DFT results

Compound; Space group; Case; Method; Remark; Result; experiment
In2SeS; Cm; +2% uniaxial strain along [010], other dimensions held; rev-vdW-DF2; -; "elastic strain energy 2.247 meV atom⁻¹; uniaxial stress σ (positive in tension) 1.411 GPa"; -
rhombohedral ordered Rb0.8Li0.2H; R-3m; -; DFT-HSE06; doubtful: the cell is unstable against strain in DFT; "c11 1.71 GPa; c12 29.85 GPa; c13 7.19 GPa; c33 28.86 GPa; c44 10.16 GPa"; -
rhombohedral SiSTe; R-3m; +1.5% (0001) biaxial strain, out-of-plane dimension fixed; rVV10; without LO-TO splitting; top zone-centre optical mode 382 cm-1; -
trigonal In2MoZr3C2; P3m1; -; DFT-PBEsol; -; "density of states within about 0.2 eV of the Fermi energy 0.337 states/eV per atom; Hill-averaged shear modulus GH 91.77 GPa; VRH-averaged elastic modulus E 226.1 GPa; c11 264.1 GPa; c12 66.26 GPa; c13 89.09 GPa"; -
tetragonal ScLaTe; P4/nmm; -; SOGGA; -; volume per atom 26.6 Å³/atom; -
AlMn2B2 MAB phase; -; biaxially strained by +1% in the (001) plane; MACE-MPA-0 (machine-learned potential); -; "elastic strain energy 2.357 meV atom⁻¹; half-trace of the in-plane stress tensor (compression negative) 4.121 GPa"; -
tetragonal Zr2Pr2O5S2; I4/mmm; -; MACE-MPA-0 (machine-learned potential); -; volume per atom 18.2 Å³/atom; -
AgZn2GaTe4; I-42m; -; DFT-r2SCAN; -; "lowest zone-centre optic mode frequency (negative when imaginary) 43.22 cm-1; in-plane (⊥ c) lattice thermal conductivity at 300 K 4.947 W m-1 K-1; isotropic average of the lattice thermal conductivity tensor at 300 K in the absence of isotopic disorder 4.948 W m-1 K-1"; -
BaCdCu2P2; P-3m1; on the lattice of BaMgCu2P2; DFT-HSE06; doubtful; calculated VBM–CBM gap 0.20 eV; -
Ti2O3; C2/m; -; SevenNet-l3i5 (machine-learned potential); -; volume per atom 10.8 Å³/atom; Ti2O3 (R-3c): volume = 10.44 Å³/atom (diffraction)
monoclinic Ga5InSe5S; Cm; at a pressure of 1 GPa; r²SCAN+D3(BJ); -; "unit cell dimension a 15.91 angstrom; unit-cell edge length b 3.751 angstrom; cell length c 11.72 angstrom; density 5.128 g cm⁻³; mean NN distance 2.423 angstrom; minimum distance from Se to its nearest neighbors 2.440 angstrom"; -
rhombohedral ordered Sc0.5In0.5N; R-3m; at a pressure of 9 GPa; DFT-PBEsol; -; volume per atom 11.3 Å³/atom; -
monoclinic Zn3Cd3S2Te4; Cm; -; Stillinger-Weber (force field); without LO-TO splitting; top zone-centre optical mode 398 cm-1; -
tetragonal Pd7Ti; I4/mmm; -; DFT-HSE06; -; calculated VBM–CBM gap 0.00 eV; -
orthorhombic SnAg2GeTe4; Fmm2; -; PET-OMat-S (machine-learned potential); -; K0 27 GPa; -
tetragonal AgZn2BaGe; I4mm; -; BEEF-vdW; doubtful: it includes the strain energy of another functional's geometry; heat of formation -0.30 eV atom⁻¹; -